Simulation summary

1. NiAs2O6 (space group P-31m): r2SCAN+rVV10 shear modulus (Hill average) 101.8 GPa, Young's modulus (Hill average) 258.2 GPa, elastic constant C11 421.0 GPa, elastic constant C12 172.4 GPa, elastic constant C13 85.15 GPa, elastic constant C33 243.0 GPa
2. InBP2 (space group #160), -1% isotropic strain within the (0001) plane: PBE+D3 computed band gap 0.00 eV
3. cubic CdS (space group #216), -3% isotropic strain within the (111) plane: GW (G0W0@PBE) computed band gap 1.75 eV; vs experiment: unstrained CdS (sphalerite, F-43m): band gap = 2.42 eV (298 K)
4. TaNb2VO10 (space group #6), +2.4% axial strain along [010] at fixed cross-section: GGA-PBE mean distance to the nearest neighbour 1.843 Å, shortest distance from Ta to its first shell of neighbours 1.849 Å, longest distance from Ta to its first shell of neighbours 2.240 Å
5. WMoS2Te2 (space group #187), pressure: 6 GPa: HSE (remark: doubtful: the step to a band edge, which was taken from another method's bands, may not hold here) computed smallest direct gap 0.854 eV
6. HgIn2As2Br2 (space group C2), +2.25% shear strain between [001] and [010]: MACE-MPA-0 (machine-learned potential) (remark: doubtful: it relaxed to a cell whose proportions differ from the given one's by over 8%) energy relative to the unstrained cell 0.327 meV/atom, shear stress 0.135 GPa
7. HfZr4Se10 (space group #166): GGA-PBE (remark: doubtful) density of states within about 0.4 eV of the Fermi level 0.352 states/eV per atom
8. MgHfN2 (space group #122): HSE06@PBE computed band gap 3.70 eV
9. TiCoCuPt (space group #99): GGA-PBE (remark: doubtful) density of states within about 0.2 eV of the Fermi level 0.536 states/eV per atom, mean Fermi velocity 2.204 10⁵ m/s
10. IrAu3N (space group #221): GGA-PBE formation energy 1.06 eV per atom
11. 2H-WSe2: rev-vdW-DF2 (remark: without LO-TO splitting) highest zone-center phonon 300 cm⁻¹; vs experiment: highest zone-centre phonon = 310 cm⁻¹ (resonant Raman scattering)
12. Ga4AlP2As3 (space group #160), -2.25% isotropic strain within the (0001) plane: GGA-PBEsol lattice constant a 3.855 Å, lattice constant c 48.81 Å, density 4.699 g/cm³, mean distance to the nearest neighbour 2.372 Å, shortest distance from Ga to its first shell of neighbours 2.350 Å, longest distance from Ga to its first shell of neighbours 2.446 Å
13. V2WCN2 (space group #6), lattice fixed to that of Ta2WCN2: r²SCAN computed band gap 0.00 eV
14. Au2Bi5 (space group #139), pressure: 8 GPa: TPSS density of states within about 0.2 eV of the Fermi level 0.505 states/eV per atom
15. Ga2PAs (space group #115), +1% isotropic strain within the (100) plane: GW (G0W0@PBE) computed smallest direct gap 1.714 eV; vs experiment: GaP0.5As0.5 (alloy, F-43m): smallest direct gap = 2.04 eV (polycrystal, 1e+17 carriers per cm³, 300 K, electroreflectance)
16. Hg5ZnS5Se (space group #3): DFT-LDA formation energy -0.36 eV per atom
17. MgLaTiO4 (space group #107): GGA-PBEsol density of states within about 0.2 eV of the Fermi level 0.251 states/eV per atom, spin polarisation near the Fermi level 82.74 %, largest spin moment on one atom 0.851 μB
18. NaLi2H3 (space group #164), [11-20] axis strained uniaxially by +2%: MACE-MPA-0 (machine-learned potential) energy relative to the unstrained cell 0.868 meV/atom, uniaxial stress, positive in tension 1.379 GPa
19. MgZn2Te3 (space group #186): PBE+D3(BJ) computed band gap 1.45 eV
20. LaYNb2O8 (space group #5), [010] axis strained uniaxially by -1.5%: r2SCAN+rVV10 volume 12.9 Å³ per atom
21. YAlO3 (space group #167), pressure: 2 GPa: GW (G0W0@PBEsol) computed band gap 7.25 eV
22. Sn4SiGe3 (space group Cm), -3% biaxial strain in the (001) plane: PET-OMAD-S (machine-learned potential) energy relative to the unstrained cell 14.15 meV/atom, mean in-plane stress, positive in tension -2.766 GPa
23. LaYCuO4 (space group #39), +1.2% isotropic strain within the (010) plane: MACE-MPA-0 (machine-learned potential) volume 13.5 Å³ per atom
24. TiWO5 (space group #38): LAK (remark: doubtful: it includes the strain energy of another functional's geometry) formation energy -2.68 eV per atom
25. WS2, sheet: PBE0@PBE computed smallest direct gap 2.970 eV
26. PtIrAlAs (space group Pmn21): GGA-PBE lowest optical phonon at the zone centre (negative if imaginary) 66.90 cm⁻¹
27. SrPr2MnO5 (space group #140): PBE+U lattice constant a 6.824 Å, lattice constant c 11.78 Å
28. Ti2MnCo (space group #123): r²SCAN magnetic moment 0.06 μB per atom
29. SnNiPF (space group P4/mmm), at 4 GPa: GGA-PBE lattice constant a 3.831 Å, lattice constant c 4.462 Å, density 5.767 g/cm³, mean distance to the nearest neighbour 2.231 Å, shortest distance from Sn to its first shell of neighbours 2.231 Å, longest distance from Sn to its first shell of neighbours 2.231 Å
30. FeCo7 (space group #35), [010] axis strained uniaxially by -2%: GGA-PBE density of states within about 0.2 eV of the Fermi level 0.871 states/eV per atom, spin polarisation near the Fermi level -63.28 %, largest spin moment on one atom 2.525 μB, energy relative to the unstrained cell 4.774 meV/atom, uniaxial stress, positive in tension -7.028 GPa
31. Pb4S2SeTe (space group #65): PET-OMat-S (machine-learned potential) bulk modulus 47 GPa
32. Cs2FBr (space group #166), lattice fixed to that of Cs2FCl: PET-MAD-S 1.6 (machine-learned potential) (remark: without LO-TO splitting) highest zone-center phonon 166 cm⁻¹